Simulation summary

At the HSE06@PBE level, ordered Hf0.25Zr0.75Se2 (No. 215) shows a theoretical E_g^dir of 1.528 eV.
At the mBJ level, Pb2ZrTiO6 (No. 99) shows a theoretical E_g^dir of 2.705 eV.
In the lab, Ga0.25Al0.75N (alloy, wurtzite, P63mc) shows a band gap of 5.25 eV (film, 300 K, deep-UV photoluminescence). According to HSE06@PBE, ordered Ga0.25Al0.75N (No. 8) (-1% (001) biaxial strain) has a theoretical E_g^dir of 4.959 eV.
At the r2SCAN+D3(BJ) level, AlBAs2 (No. 187) (remark: doubtful: it relaxed to a cell whose proportions differ from the given one's by over 8%) shows a theoretical E_g^dir of 0.536 eV.
Experiment gives unstrained BaSnP2O8 (C2/m) an optical gap of 3.65 eV (UV absorption edge, UV-Vis absorption). According to HSE06@PBE, α-BaSnP2O8 (+0.8% strain applied along the [001] axis) has a theoretical E_g^dir of 5.964 eV.
At the B3LYP+D3(BJ)-ATM level, ordered Hf0.5Ti0.5O2 (No. 12) (+1.5% (001) biaxial strain) shows a theoretical E_g^dir of 5.270 eV.
According to PBEsol0, HfZr2TiO8 (No. 21) (+0.8% strain applied along the [001] axis) has a theoretical E_g^dir of 5.287 eV.
At the GW (G0W0@PBE) level, AgYOS (No. 25) shows a theoretical E_g^dir of 1.872 eV.
At the HSE06@PBE level, MgSnF4 (Pmn21) shows a theoretical E_g^dir of 4.929 eV.
At the LDA level, Bi3SbTe6 (R3m) (-1.5% biaxial strain in the (0001) plane) shows a theoretical E_g^dir of 0.374 eV.
At the B3LYP level, TiSnS2Se2 (P3m1) (remark: doubtful: the step to a band edge, which was taken from another method's bands, may not hold here) shows a theoretical E_g^dir of 1.298 eV.
At the PBE0@PBE level, ordered AlP0.5As0.5 (No. 160) (-0.5% (0001) biaxial strain) shows a theoretical E_g^dir of 3.633 eV.
According to GW (G0W0@PBE), TlAlSe2 (No. 140) (+0.75% (100) biaxial strain) has a theoretical E_g^dir of 1.150 eV.
At the HSE06@PBE level, SnSi3C4 (P-43m) (-1.2% uniaxial strain along [111]) shows a theoretical E_g^dir of 2.491 eV.
According to PBE, LuScSi2O7 (No. 5) (+1.2% (100) biaxial strain) has a theoretical E_g^dir of 4.794 eV.
At the PBEsol level, AlInGa2O6 (R3) (on the lattice of ScInGa2O6) shows a theoretical E_g^dir of 2.204 eV.
At the PBE0@PBE level, Rb2GeS3 (No. 12) shows a theoretical E_g^dir of 4.113 eV.
At the PBE+D3 level, In2SeS (P-6m2) (at 1 GPa) shows a theoretical E_g^dir of 0.421 eV.
At the HSE06 level, Cd2HgSeTe2 (No. 119) shows a theoretical E_g^dir of 0.814 eV.
At the HSEsol level, In2Ga2AlP5 (No. 160) (-3.6% (0001) biaxial strain) shows a theoretical E_g^dir of 1.648 eV.
According to PBE0, GeSi2N4 (No. 74) has a theoretical E_g^dir of 3.990 eV.
Measurements on Ta2O5 (Amm2) at ambient pressure find a band gap of 4.0 eV (powder, diffuse reflectance). According to HSE06@PBE, Ta2O5 (No. 139) (pressurized to 5 GPa) has a theoretical E_g^dir of 3.553 eV.
According to rev-vdW-DF2, SnPtS2Se2 (P3m1) (+2.25% shear strain between [11-20] and [0001]) (remark: doubtful: the gap is so narrow that the bands may be crossed or inverted) has a theoretical E_g^dir of 1.027 eV.
At the HSEsol level, BVO4 (I-4) shows a theoretical E_g^dir of 4.381 eV.